- HfCrC [P3m1]: DFT-PBEsol density 10.71 g/cm³, mean distance to the nearest neighbour 2.077 Å, lattice constant a 3.035 Å, lattice constant c 4.715 Å, mean distance from the Cr site to its 3 nearest neighbours 1.998 Å
- MoTa [#65]: DFT-PBE longest distance from Mo to its first shell of neighbours 2.838 Å
- GeS, sheet: LAK (remark: doubtful: it relaxed to a cell whose proportions differ from the given one's by over 8%; without LO-TO splitting) highest zone-center phonon 361 cm-1
- Hf$_{2}$Cu$_{2}$RbCsN$_{4}$ [#121], biaxial ε$_{∥}$ = +0.5%, (001) plane: PET-OMAD-S (machine-learned potential) volume 18.6 Å³/atom
- antiperovskite RhFe$_{3}$N, (001) in-plane biaxial strain of +1%, no out-of-plane cell relaxation: DFT (LDA) calculated band gap 0.00 eV
- InGaSn2O6 [R3]: DFT-PBEsol density 6.803 g/cm³, mean distance to the nearest neighbour 2.068 Å, lattice constant a 5.510 Å, lattice constant c 14.43 Å, mean distance from the In site to its 3 nearest neighbours 2.137 Å
- Si3Sb4 [I-43d]: WC (remark: doubtful: it includes the strain energy of another functional's geometry) formation energy 0.33 eV/atom
- NiCoRu [#156], same cell size and shape as RuCoRh: DFT-PBEsol magnetic moment 0.72 μB/atom
- ordered CdSe$_{0.5}$Te$_{0.5}$ [#166]: SevenNet-0 (machine-learned potential) shear modulus (Hill average) 17.23 GPa, Young's modulus (Hill average) 46.71 GPa, elastic constant C11 75.96 GPa, elastic constant C12 42.74 GPa, elastic constant C13 42.54 GPa, elastic constant C33 77.58 GPa
- Al$_{4}$NiCo$_{2}$Mn [#47], Pmmm configuration: DFT-PBEsol density of states within about 0.4 eV of the Fermi level 0.526 states/eV per atom, spin polarisation near the Fermi level -24.32 %, largest spin moment on one atom 1.244 μB
- pyrochlore Ru$_{2}$Bi$_{2}$O$_{7}$, biaxial ε$_{∥}$ = +1%, (001) plane: DFT (LDA) density 9.120 g/cm³, mean distance to the nearest neighbour 2.037 Å, shortest distance from Bi to its first shell of neighbours 2.212 Å, longest distance from Bi to its first shell of neighbours 2.212 Å
- AlEr$_{3}$N [#221]: MACE-MPA-0 (machine-learned potential) formation energy -0.97 eV/atom
- Zn7S6Se [Imm2], -1.5% biaxial strain in the (001) plane: Stillinger-Weber (force field) energy relative to the unstrained cell 3.248 meV/atom, mean in-plane stress, positive in tension -1.776 GPa
- CuAu-ordered In$_{0.5}$Ga$_{0.5}$Sb [#115], biaxial ε$_{∥}$ = +1%, (001) plane: DFT (LDA) lattice constant a 4.455 Å, lattice constant c 6.171 Å, density 5.804 g/cm³, mean distance to the nearest neighbour 2.682 Å, shortest distance from Ga to its first shell of neighbours 2.652 Å, longest distance from Ga to its first shell of neighbours 2.652 Å
- Fe6GaSn [P4/mmm]: DFT (LDA) (remark: doubtful: it includes the strain energy of another functional's geometry) formation energy 0.02 eV/atom
- CoFeC4 [R-3m]: PET-OMat-S (machine-learned potential) lowest optical phonon at the zone centre (negative if imaginary) -192.0 cm⁻¹
- HfSiO4 [I41md]: DFT (r2SCAN) hole mass (harmonic mean over directions) 1.728 m_e
- In3Ga3N4As2 [Cm], +2% biaxial strain in the (001) plane: PET-OMat-S (machine-learned potential) energy relative to the unstrained cell 3.345 meV/atom, mean in-plane stress, positive in tension 0.273 GPa
- 2H-AlN, uniaxial [0001] strain of +2%, laterally clamped: DFT-PBEsol static dielectric constant 8.9 [expt.: unstrained AlN (P63mc): static permittivity = 8.9 (at 1 GHz)]
- SnSi7C8 [R3m]: DFT-PBEsol formation energy -0.07 eV/atom
- WP [P63mc]: DFT-PBEsol volume 15.8 Å³/atom [expt.: WP (Pnma): volume = 14.39 Å³/atom (diffraction)]
- NiAu$_{14}$Ca$_{6}$Ge$_{7}$ [#6]: DFT-PBE volume 20.3 Å³/atom
- LaVO2S [P4/mmm]: PET-OMat-S (machine-learned potential) (remark: not the ground state) volume 15.5 Å³/atom
- WMoS$_{2}$Se$_{2}$ [#187], biaxial ε$_{∥}$ = +0.75%, (0001) plane: GFN1-xTB (tight binding) volume 18.4 Å³/atom